Computed values

crystal  symmetry  system  lab value  functional  remark  result
pyrite-type GeN2  Pa-3  -  -  PBEsol  -  G_Hill 230.9 GPa; aggregate Young's modulus Y (VRH) 533.6 GPa; elastic tensor component C11 521.7 GPa; elastic tensor component C12 126.2 GPa; elastic tensor component C44 256.1 GPa
SrAg2O2  C2/c, #15  -  -  AM05  -  direction-averaged hole mass mh (harmonic mean) 0.557 m_0
Mo2HfN  Cmmm, #65  -  -  PBEsol  without LO-TO splitting  highest-frequency Γ mode without LO–TO splitting 593 cm^-1
cubic boron monophosphide  -  -3.6% biaxial strain in the (111) plane  unstrained BP (F-43m): volume 11.68 Å³/atom (diffraction)  PBEsol+D3(BJ)  -  atomic volume 10.6 Å3/atom
Sc2GaN3  P-3m1  -0.5% biaxial strain in the (0001) plane  -  r2SCAN  -  strain-induced change in total energy 0.989 meV/atom; half-trace of the in-plane stress tensor (compression negative) -2.662 GPa
BaIrF6  R-3m  +0.75% biaxial strain in the (11-20) plane  -  r2SCAN  doubtful: the cells may be in different spin or electronic states, so their differences needn't come from the stated change  out-of-plane strain ε⊥ for the (11-20) orientation -0.979 %
AuNiRh4  P4/mmm, #123  -  -  PBEsol+DMFT  -  largest paramagnetic-state d-shell local moment at long times 0.235 Bohr magnetons; maximum instantaneous local moment of a d shell 1.312 Bohr magnetons; mass enhancement factor 1.367
CuGaS2  Cc  -  CuGaS2 (I-42d): volume 18.75 Å³/atom (diffraction)  r2SCAN  -  atomic volume 18.6 Å3/atom
Ta5NbN6  P-62m  -  -  PET-OMat-S (machine-learned potential)  -  compression modulus 346 GPa
Zr3Se4Te2  P-3m1, #164  -  -  rVV10  -  atomic volume 27.9 Å3/atom
Hg6Se4TeS  Cm, #8  -  -  MS2  -  computed energy gap 0.00 eV
InKTe2  I-4m2, #119  -  -  TPSSh  -  computed direct gap Eg,dir 1.507 eV
SnTl2ZnP4  I-42m, #121  -  -  LDA  doubtful: it includes the strain energy of another functional's geometry  E_f 0.02 eV per atom
MoPtAl2  P4/mmm  -3% biaxial strain in the (001) plane, other dimensions held  -  HSE06  -  average DOS within approximately ±0.2 eV of the Fermi level 0.370 states/eV per atom; mean Fermi speed 3.681 10⁵ m/s; strain-induced change in total energy 43.61 meV/atom; half-trace of the in-plane stress tensor (compression negative) -16.98 GPa
Cd6S2Te3Se  P1, #1  -  -  HSE06  -  E_f -0.65 eV per atom
CaCs2I4  I4/mmm, #139  +1.6% biaxial strain in the (001) plane  -  r2SCAN  -  a-axis lattice constant 6.228 Å; lattice constant c 19.15 Å; density ρ 3.638 g/cm^3; mean nearest-neighbour distance 3.312 Å; shortest Ca–neighbor distance in the first coordination shell 3.106 Å; longest Ca bond length in the first coordination shell 3.114 Å
η-Sn4Au  Ccce, #68  -0.8% biaxial strain in the (001) plane  -  HSE03+SOC  -  average DOS within approximately ±0.2 eV of the Fermi level 0.405 states/eV per atom; strain-induced change in total energy 1.056 meV/atom; half-trace of the in-plane stress tensor (compression negative) -0.884 GPa
GaCuCl4  I-4, #82  +2% biaxial strain in the (001) plane, other dimensions held  -  PBEsol  -  static relative permittivity 5.0
SnNiF6  R-3, #148  -3% uniaxial strain along [0001]  -  vdW-DF-C09  doubtful: it relaxed to a cell whose proportions differ from the given one's by over 8%  frequency of the lowest Γ-point optical mode (negative values denote imaginary frequencies) 142.1 cm^-1
InSrClBr2  P21/m, #11  -2.4% biaxial strain in the (001) plane  -  HSE06  -  computed direct gap Eg,dir 3.659 eV
Ta3MgC  Pm-3m, #221  -  -  PET-MAD-S 1.6 (machine-learned potential)  -  compression modulus 193 GPa
niobium trialuminide  P4/mmm, #123  -  -  PBEsol  -  ab-plane ρ × λ 8.970 10⁻¹⁶ Ω m²; (ρλ)_c 14.60 10⁻¹⁶ Ω m²
In4Y3LaO12  Pm, #6  -  -  LDA  doubtful: it includes the strain energy of another functional's geometry  E_f -2.80 eV per atom
Zn2SrTeO6  R-3, #148  -  -  HSE06  -  computed energy gap 4.32 eV
yttrium oxide bromide  R-3m, #166  -  -  rVV10  -  atomic volume 21.2 Å3/atom
NiPtLaSi  R3m, #160  on the lattice of LaPtNiAl  -  PBEsol  -  ab-plane ρ × λ 9.885 10⁻¹⁶ Ω m²; (ρλ)_c 24.00 10⁻¹⁶ Ω m²
CdMgSSe  R3m, #160  -  -  HSE06  -  computed energy gap 2.33 eV
SrSiO3  Pm-3m  at 10 GPa  SrSiO3 (C2/c) at ambient pressure: static permittivity 7 (approximate value)  r2SCAN  -  static relative permittivity 16.0
Ba2ZrSnO6  Fm-3m  -  -  rigid-ion Morse (force field)  -  highest Γ-point phonon frequency of the simulation cell 875.1 cm^-1
AlAu2Pd2  I4/mmm, #139  -  -  r2SCAN  -  E_f -0.52 eV per atom
boron arsenate  F-43m, #216  -  -  WC  -  computed energy gap 2.94 eV
Mo2Co3Pt  P-6m2  -  -  r2SCAN  -  frequency of the lowest Γ-point optical mode (negative values denote imaginary frequencies) 58.71 cm^-1